Calculated properties

the study of doping limits (r²SCAN, against HSE06's band edges) run on Cu₂TiTe₃ (C2/m) finished: n-type dopability limit below the conduction-band minimum (CBM) = -0.02 eV, lowest Fermi level attainable by p-type doping, referenced to the VBM = -0.50 eV
DFT (r2SCAN) run on Ta4SiC2 (Cmcm) finished: total magnetic moment per atom = 0.00 Bohr magnetons per atom
DFT (r2SCAN) run on cubic SrF2 (Fm-3m) finished: ρ = 4.30 g/cc, cohesive energy = 5.42 eV atom⁻¹; vs expt.: density = 4.277 g/cm³ (cubic, single crystal, 300 K), cohesive energy = 5.29 eV per atom (fluorite)
hybrid DFT (HSE06) run on ceria (CeO₂) (Fm3̄m) finished: calculated min. direct gap = 3.67 eV; vs expt.: smallest direct gap = 3.37 eV (fluorite, powder, diffuse reflectance)
DFT (r2SCAN) run on Ti₃ON₃ (I4̄3m) finished: B0 = 175 GPa
r²SCAN+U run on Gd2MoO6 (I41/acd) finished: total magnetic moment per atom = 0.00 Bohr magnetons per atom
hybrid DFT (HSE06) run on Ag₂BeSiSe₄ (I4̄) finished: calculated band gap = 2.44 eV
DFT (r2SCAN) run on CaAu₄Zn₂ (I4/mmm) finished: volume per atom = 18.2 Å³/atom
r²SCAN+rVV10 run on ScAl₂B₆(0001) surface (P6/mmm) finished: surface energy per unit area = 1.93 J/m²
DFT (r2SCAN) run on HfWSi(101̄0) surface (P6̄2m) finished: surface energy per unit area = 2.57 J/m²
DFT (r2SCAN) run on Ba₃Nb₂O₈ (C2/c), NM calculation finished: volume per atom = 17.5 Å³/atom; vs expt.: Ba3Nb2O8 (R-3m): volume = 17.29 Å³/atom (diffraction)
DFT (r2SCAN) run on Sc₁₆InGe₇Se₃₂ (P4̄3m) finished: ρ = 4.44 g/cc, energy above the convex hull of competing phases = 84 meV atom⁻¹, cohesive energy = 4.53 eV atom⁻¹, N(EF) = 0.13 per eV per atom
DFT (r2SCAN) run on BaMg6O(AsO4)4 (R-3m), (11-20) surface finished: ionization energy = 6.18 eV
DFT (r2SCAN) run on Rh₃Ge₇(110) surface (Im3̄m) finished: work function Φ = 4.53 eV
DFT (r2SCAN) run on Ru₃Os₂ZnSi₄ (P4/mmm) finished: ΔEf = -0.43 eV atom⁻¹
an optimally tuned hybrid (PBE-based, with a spin-orbit correction) run on Mg₃ZnO₄ (Pm3̄m) finished: calculated direct–fundamental bandgap difference (optimally tuned hybrid functional) = 1.04 eV
r²SCAN+rVV10 run on SrZrSi₂O₇ (P2₁/c) finished: modulus of rigidity = 54 GPa, modulus of elasticity in tension = 138 GPa
DFT (r2SCAN) run on Y₃MgRu₂ (P4/mmm) finished: modulus of rigidity = 34 GPa, modulus of elasticity in tension = 88 GPa
DFT (r2SCAN) run on ErMgAu (P-62m), (10-11) surface finished: surface energy per unit area = 1.21 J/m²
DFT (r2SCAN) run on Ag₂BiCuO₄(011) surface (P1) finished: surface energy per unit area = 0.69 J/m²
r²SCAN+D4 run on GeTe (Cmcm) finished: B0 = 25 GPa; vs expt.: GeTe (R3m): bulk modulus = 36.7 GPa (resonant ultrasound spectroscopy at room temperature)
r²SCAN+U run on Sr₁₆Cu₇TiO₂₈ (P1) finished: B0 = 104 GPa
r²SCAN+rVV10 run on Hg(OH)F (P2₁2₁2₁) finished: ρ = 7.93 g/cc, energy above the convex hull of competing phases = -13 meV atom⁻¹, cohesive energy = 2.87 eV atom⁻¹
DFT (r2SCAN) run on CeRhZn₂(113) surface (Cmcm) finished: surface energy per unit area = 1.27 J/m²